Calculated properties

Task: estimate the HSE06+D3 result for monoclinic C14H8S2 [No. 14] (external pressure of 8 GPa).
Answer: cell volume per atom 8 Å^3/atom

Task: estimate the HSE06 result for PbHg4Te5 [I-4m2].
Answer: cell volume per atom 38 Å^3/atom

Q: What does PBEsol give for tetragonal CrMo8 [No. 139]?
A: The cell volume per atom is 15 Å^3/atom.

Task: estimate the PBEsol result for cubic MnKCl3 [No. 221].
Answer: cell volume per atom 24 Å^3/atom

Q: What does r2SCAN+SOC give for tetragonal Rh2YB2C [No. 139] (external pressure of 5 GPa)?
A: The cell volume per atom is 12 Å^3/atom.

Q: What does r2SCAN give for Mn3Co2IrSi6 [C2/m]?
A: The cell volume per atom is 11 Å^3/atom.

Task: estimate the PBEsol result for tetragonal Sc2Sr2O5 [No. 123].
Answer: cell volume per atom 14 Å^3/atom

Q: What does r2SCAN+rVV10 give for MgBi2O6 [P42/mnm]?
A: The cell volume per atom is 13 Å^3/atom.

Task: estimate the PET-MAD-S 1.6 (machine-learned potential) result for hexagonal GeO2.
Answer: cell volume per atom 14 Å^3/atom
As measured, GeO2 (P3121) has a volume of 13.54 Å³/atom (298 K, diffraction).

Task: estimate the PBEsol result for cubic AgCo7 [No. 225].
Answer: cell volume per atom 11 Å^3/atom

Task: estimate the PBEsol result for orthorhombic ZrSnO3 [No. 38] (+0.5% (010) biaxial strain).
Answer: cell volume per atom 14 Å^3/atom

Task: estimate the HISS result for tetragonal PbAl4Co5 [No. 123] (remark: doubtful).
Answer: cell volume per atom 14 Å^3/atom

Q: What does r2SCAN give for tetragonal HfRb2ClBr5 [No. 107]?
A: The cell volume per atom is 34 Å^3/atom.

Q: What does PET-OMat-S (machine-learned potential) give for cubic HgPdZrMg [No. 216]?
A: The cell volume per atom is 19 Å^3/atom.

Task: estimate the MACE-MPA-0 (machine-learned potential) result for V3GeN2 [P63/mmc].
Answer: cell volume per atom 10 Å^3/atom

Q: What does PBEsol give for Ag7Cu [I4/mmm]?
A: The cell volume per atom is 16 Å^3/atom.

Q: What does optB86b-vdW give for tetragonal ordered Ba0.5Sr0.5Co2P4 [No. 123] (+3% (001) biaxial strain)?
A: The cell volume per atom is 18 Å^3/atom.

Task: estimate the r2SCAN+D3(BJ) result for triclinic C9F5N [No. 2].
Answer: cell volume per atom 13 Å^3/atom

Q: What does LDA give for tetragonal NiOsSc2 [No. 123]?
A: The cell volume per atom is 15 Å^3/atom.

Task: estimate the MS0 result for Ru5Pt2Si2Ge2 [P3m1] (at 10 GPa).
Answer: cell volume per atom 14 Å^3/atom

Q: What does r2SCAN give for monoclinic ZrHfS3 [No. 12] (+0.8% [100] uniaxial strain)?
A: The cell volume per atom is 20 Å^3/atom.

Task: estimate the PBEsol result for PdNiSn4 [P4/mmm] (+2.25% uniaxial strain along [001]).
Answer: cell volume per atom 21 Å^3/atom

Task: estimate the BLYP+U result for rhombohedral BiKF6 [No. 148].
Answer: cell volume per atom 18 Å^3/atom
Experimentally, BiKF6 (P-4c2) has a volume of 17.33 Å³/atom (diffraction).

Task: estimate the r2SCAN+rVV10 result for Ti6CoAu [I4/mmm].
Answer: cell volume per atom 16 Å^3/atom

Q: What does HSE06+D3(BJ) give for triclinic C20H16Cl4Cu4N4 [No. 2]?
A: The cell volume per atom is 11 Å^3/atom.
In the lab, it shows a volume of 11.92 Å³/atom (293 K, diffraction).

Q: What does SevenNet-0+D3(BJ) (machine-learned potential) give for rhombohedral Tl4CdP4Se [No. 160] (+3.6% [1-100] uniaxial strain)?
A: The cell volume per atom is 28 Å^3/atom.

Q: What does r2SCAN+D3(BJ) give for cubic Ar [No. 229] (external pressure of 2 GPa)?
A: The cell volume per atom is 29 Å^3/atom.

Task: estimate the HSE06 result for monoclinic MoVNb3C5 [No. 8].
Answer: cell volume per atom 10 Å^3/atom

Q: What does HSE06 give for orthorhombic GaAuSr2 [No. 38]?
A: The cell volume per atom is 31 Å^3/atom.

Q: What does PBEsol give for Ga2Al2Te5Se [P1]?
A: The cell volume per atom is 30 Å^3/atom.

Q: What does PET-OMAD-S (machine-learned potential) give for orthorhombic In2AlPdRh2Zr3 [No. 38] (-1% (001) biaxial strain)?
A: The cell volume per atom is 18 Å^3/atom.

Task: estimate the PBEsol result for monoclinic V3Mg2O8 [No. 12].
Answer: cell volume per atom 10 Å^3/atom